{"compound": "tetragonal YScS", "space_group": "P4/nmm", "method": "r²SCAN", "B_0 [GPa]": 82}
{"compound": "hexagonal FePdS2", "space_group": "P-6m2", "method": "r²SCAN", "magnetic moment [μ_B/atom]": 0.63}
{"compound": "W6AgSe8", "space_group": "R-3", "method": "GGA-PBEsol", "B_0 [GPa]": 75}
{"compound": "tetragonal ScRhIn5", "space_group": "P4/mmm", "method": "HSEsol", "density of states within about 0.2 eV of the Fermi energy [states/eV per atom]": 0.246}
{"compound": "tetragonal MnNiP", "space_group": "P4/nmm", "method": "HSE", "density of states within about 0.2 eV of the Fermi energy [states/eV per atom]": 0.358, "spin polarisation of the electronic states near the Fermi level [%]": 3.97, "max. atomic spin moment m_s [Bohr magnetons]": 3.550}
{"compound": "1T-HfSe2", "space_group": "P-3m1", "system": "+1.5% uniaxial strain along [1-100]", "method": "B1WC", "calculated smallest direct gap [eV]": 2.186, "experiment": "unstrained HfSe2 (1T, P-3m1): smallest direct gap 2.02 eV (reflectivity)"}
{"compound": "Al2TeO6", "space_group": "P-31m", "method": "r²SCAN", "calculated smallest direct gap [eV]": 2.495}
{"compound": "tetragonal ScGa2Al2", "space_group": "I4/mmm", "system": "constrained to the YbGa2Al2 lattice", "method": "r2SCAN-L", "density of states within about 0.2 eV of the Fermi energy [states/eV per atom]": 0.560}
{"compound": "monoclinic ordered Ta0.5Nb0.5S2", "space_group": "P2/m", "method": "r2SCAN+D3(BJ)", "remark": "doubtful: the result may have an error that comes from the set-up or the analysis", "reflectivity at 589 nm [%]": 32.12, "real refractive index (589 nm)": 1.579, "imaginary part of the refractive index at 589 nm": 1.629}
{"compound": "monoclinic C2H8N6NiS2", "space_group": "P21/c", "system": "P = 2 GPa", "method": "DD-r2SCANH", "calculated smallest direct gap [eV]": 4.697}
{"compound": "trigonal GeBi4STe6", "space_group": "P-3m1", "method": "HSE", "calculated smallest direct gap [eV]": 0.769}
{"compound": "Sc4AgNi2Li", "space_group": "R-3m", "method": "r²SCAN", "mean atomic volume [Å^3/atom]": 17.5}
{"compound": "D019 WCo3", "system": "+2.4% biaxial (0001) strain at constant perpendicular cell length", "method": "GGA-PBEsol", "remark": "doubtful", "elastic strain energy [meV atom⁻¹]": 27.39}
{"compound": "PbZn4Se2Te3", "space_group": "I-4m2", "method": "r²SCAN", "hole effective mass (harmonic mean over directions) [m_e]": 0.664}
{"compound": "GaY2N3", "space_group": "Amm2", "method": "GGA-PBEsol", "mean atomic volume [Å^3/atom]": 15.0}
{"compound": "NiZn2Cu5", "space_group": "Pmmm", "method": "r²SCAN", "ΔE_f [eV/atom]": -0.05}
{"compound": "CsCl-type MnPd", "method": "HSE", "remark": "not the ground state", "mean atomic volume [Å^3/atom]": 15.6, "experiment": "volume 15.63 Å³/atom (diffraction)"}
{"compound": "COTe", "space_group": "R3m", "method": "rVV10", "lowest optical phonon frequency at Γ (imaginary shown as negative) [cm-1]": 82.12}
{"compound": "tetragonal Rh3IrAl4", "space_group": "P4/mmm", "system": "+1% equibiaxial strain in (110)", "method": "r²SCAN", "mean atomic volume [Å^3/atom]": 13.4}
{"compound": "orthorhombic CrCu3", "space_group": "Pmmn", "method": "GGA-PBEsol", "longest Cu–neighbour distance in the first coordination sphere [Å]": 2.636}
{"compound": "trigonal Cd5HgS4Se2", "space_group": "P3m1", "method": "GGA-PBEsol", "remark": "doubtful: the gap is so narrow that the bands may be inverted", "effective mass of electrons [m_e]": 0.05}
{"compound": "Ti3CrN2", "space_group": "Imma", "method": "r²SCAN", "remark": "doubtful", "ΔE_f [eV/atom]": -1.20}
{"compound": "Ti2Bi", "space_group": "I4/mmm", "system": "at 2 GPa", "method": "r²SCAN", "density of states within about 0.2 eV of the Fermi energy [states/eV per atom]": 1.022}
{"compound": "triclinic C9H4Cl3IO", "space_group": "P-1", "system": "P = 3 GPa", "method": "N12", "calculated energy band gap [eV]": 3.21}
{"compound": "cubic Fe3CuO", "space_group": "Pm-3m", "method": "r²SCAN", "lowest optical phonon frequency at Γ (imaginary shown as negative) [cm-1]": 75.20}
{"compound": "tetragonal Sc3Ru2Ga", "space_group": "P4/mmm", "system": "-1% equibiaxial strain in (001)", "method": "r²SCAN", "mean atomic volume [Å^3/atom]": 17.0}
{"compound": "monoclinic Y3AsS", "space_group": "P21/m", "system": "constrained to the Sc3AsS lattice", "method": "GGA-PBEsol", "calculated energy band gap [eV]": 0.00}
{"compound": "orthorhombic TiVCr", "space_group": "Imma", "method": "GGA-PBEsol", "density of states within about 0.2 eV of the Fermi energy [states/eV per atom]": 0.957, "G_VRH [GPa]": 56.81, "E_Hill [GPa]": 153.8, "Poisson's ratio (Hill)": 0.354, "longitudinal acoustic velocity (polycrystalline average) [km s⁻¹]": 6.422, "transverse elastic wave velocity in the polycrystal [km s⁻¹]": 3.053}
{"compound": "orthorhombic CrMnSb2O8", "space_group": "Cmmm", "method": "r²SCAN", "ΔE_f [eV/atom]": -1.90}
{"compound": "tetragonal Sc3CoAu2", "space_group": "P4/mmm", "method": "PBEsol+SOC", "magnetic moment [μ_B/atom]": 0.08}
{"compound": "Hf3V2Se9Te", "space_group": "P3m1", "method": "r²SCAN", "remark": "doubtful: it includes the strain energy of another functional's geometry", "ΔE_f [eV/atom]": -1.20}
{"compound": "monoclinic Co4Ni3Cu", "space_group": "P2/m", "method": "GGA-PBEsol", "mean atomic volume [Å^3/atom]": 10.5}